Computed values

Within r²SCAN+rVV10, Nb2SrNa2O7 (I4/mmm, #139) is found to have a density of 4.53 g/cm³ and a cohesive energy of 6.00 eV/atom.

Within r²SCANh, alpha-PbO2-type tin(IV) oxide is found to have a calculated least direct gap of 3.09 eV, a density of 7.11 g/cm³ and an energy above competing phases of 17 meV/atom. In the lab, SnO2 (P42/mnm) shows a density of 7 g/cm³ (288 to 298 K). In the lab, SnO2 (Pbcn) shows a band gap of 3.74 eV (film, optical transmission).

Within DFT (r2SCAN), Ni12Nb3Ti (Pmm2, #25) is found to have a bulk modulus of 226 GPa.

The (101) surface of Ca3YPt4 (I4/mmm) was studied in DFT (r2SCAN), where its surface energy equals 1.01 J/m2.

Within r²SCAN+rVV10, Ga15In16WSb32 (I-4m2, #119) is found to have a formation energy of -0.13 eV/atom.

Within r²SCAN+rVV10, Cu3CoLa4 (Pm, #6) is found to have a volume of 23.8 Å³/atom.

Interstitial H in Ag2SnTe2Se (Cmc21) was studied in the study of a defect (r²SCAN+rVV10, against HSE06's band edges), where its defect's formation energy in mid-gap, under the growth that favours it equals 1.32 eV.

Within r²SCAN+U with 4 eV on Mn, the (13-1) surface of LiAg3Mn2O6 (C2/m) (on: cation, u: Mn 4) (remark: with the H2O split) is found to have an adsorption energy of H2O on a metal or metalloid ion of -1.37 eV and an adsorption energy of H2O on a metal or metalloid ion less that of NH3 of -0.33 eV.

Sr5Ge2N6 (C2/c, #15) was studied in r²SCAN+rVV10, where its bulk modulus equals 85 GPa.

TiTa2Nb2 (I4/mmm) was studied in DFT (PBEsol), where its volume equals 17.3 Å³/atom.

Within r²SCAN, against HSE06's band edges, I_i in SnAl4O7 (Pmn21, #31) is found to have a defect's donor level, below the conduction-band bottom of 2.64 eV, a defect's acceptor level, above the valence-band top of 3.01 eV and a defect's deepest level, from the nearer band edge of 2.03 eV.

Within r²SCAN+rVV10, against HSE06's band edges, interstitial Si in Cu2CdGeTe4 (I-42m) is found to have a defect's deepest level, from the nearer band edge of 0.28 eV.

The (010) surface of Fe3Co3Ge2 (Pmmm) was studied in DFT (r2SCAN), where its surface energy equals 2.01 J/m2.

ZnTi3O (Pm-3m, #221) was studied in r²SCAN+rVV10, where its volume equals 13.6 Å³/atom.

ZnSiF6 (R-3) was studied in hybrid DFT (HSE06), where its calculated band gap equals 8.60 eV.

Sn2Ti (Fddd, #70) was studied in DFT (r2SCAN), where its volume equals 22.4 Å³/atom.